First-principles data

A sheet of WMo2Se6 was studied in GFN1-xTB (tight binding), where its calculated largest energy gap near the Fermi level equals 1.502 eV and its calculated HOMO-LUMO energy gap ΔE$_{HL}$ equals 1.502 eV. Within HSE06, chlorine replacing oxygen (Cl$_\text{O}$) in Ni$_2$GeO$_4$ [Fd$\bar{3}$m] (1 in 32) is found to have a calculated largest energy gap near the Fermi level of 1.305 eV, a calculated HOMO-LUMO energy gap ΔE$_{HL}$ of 1.020 eV, a net spin magnetisation per cell of 31 μB and a largest local spin magnetic moment μ$_{spin}$ of 1.741 μB. In2Ga5AlP8 [P3m1] was studied in DD-r²SCANH, where its calculated largest energy gap near the Fermi level equals 1.714 eV and its calculated HOMO-LUMO energy gap ΔE$_{HL}$ equals 1.714 eV. Antimony replacing tellurium (Sb$_\text{Te}$) in Mg$_3$Se$_2$Te [Cc] (1 in 8) was studied in HSE06, where its calculated largest energy gap near the Fermi level equals 1.455 eV, its calculated HOMO-LUMO energy gap ΔE$_{HL}$ equals 1.165 eV, its net spin magnetisation per cell equals 1 μB and its largest local spin magnetic moment μ$_{spin}$ equals 0.358 μB. Aluminum replacing iron (Al$_\text{Fe}$) in Ba$_3$CaFe$_2$O$_9$ [P$\bar{3}$m1] (1 in 4) was studied in HSE06 (remark: doubtful: the k-mesh, or the interpolation on it, may be too coarse), where its calculated largest energy gap near the Fermi level equals 0.471 eV, its calculated HOMO-LUMO energy gap ΔE$_{HL}$ equals 0.310 eV and its net spin magnetisation per cell equals 5 μB. Within r2SCAN, FePTe [P2$_1$/c] is found to have a calculated largest energy gap near the Fermi level of 1.040 eV and a calculated HOMO-LUMO energy gap ΔE$_{HL}$ of 1.040 eV. Within HSE06, selenium replacing tin (Se$_\text{Sn}$) in Cu$_2$ZnSnS$_4$ [I$\bar{4}$2m] (1 in 4) is found to have a calculated largest energy gap near the Fermi level of 0.846 eV and a calculated HOMO-LUMO energy gap ΔE$_{HL}$ of 0.846 eV. The neutral nitrogen vacancy (V$_\text{N}$) (next to 2 B) in Al$_2$B$_4$N$_3$P$_3$ [C222] (48-atom cell) was studied in r2SCAN, where its calculated largest energy gap near the Fermi level equals 0.743 eV and its calculated HOMO-LUMO energy gap ΔE$_{HL}$ equals 0.000 eV. Within HSE03, a neutral S interstitial in Pt5S4Se6 [P-3m1] (45-atom cell) is found to have a calculated largest energy gap near the Fermi level of 0.292 eV and a calculated HOMO-LUMO energy gap ΔE$_{HL}$ of 0.292 eV. The neutral lithium vacancy (V$_\text{Li}$) (site 6 of 6) in Li$_3$TaO$_4$ [P2/c] (48-atom cell) was studied in HSE06, where its calculated largest energy gap near the Fermi level equals 5.234 eV, its calculated HOMO-LUMO energy gap ΔE$_{HL}$ equals 0.000 eV, its net spin magnetisation per cell equals 1 μB and its largest local spin magnetic moment μ$_{spin}$ equals 0.220 μB. Experimentally, undoped Li3TaO4 (alloy, Fm-3m) has a band gap of 4.65 eV. Within r2SCAN, the neutral francium vacancy (V$_\text{Fr}$) in FrYO$_2$ [P6$_3$/mmc] (32-atom cell) is found to have a calculated largest energy gap near the Fermi level of 3.298 eV and a calculated HOMO-LUMO energy gap ΔE$_{HL}$ of 0.000 eV. Within HSE06, copper replacing cadmium (Cu$_\text{Cd}$) (site 3 of 3) in ordered Cd$_{0.5}$Hg$_{0.5}$Te [P3m1] (1 in 9) is found to have a calculated largest energy gap near the Fermi level of 0.482 eV and a calculated HOMO-LUMO energy gap ΔE$_{HL}$ of 0.000 eV.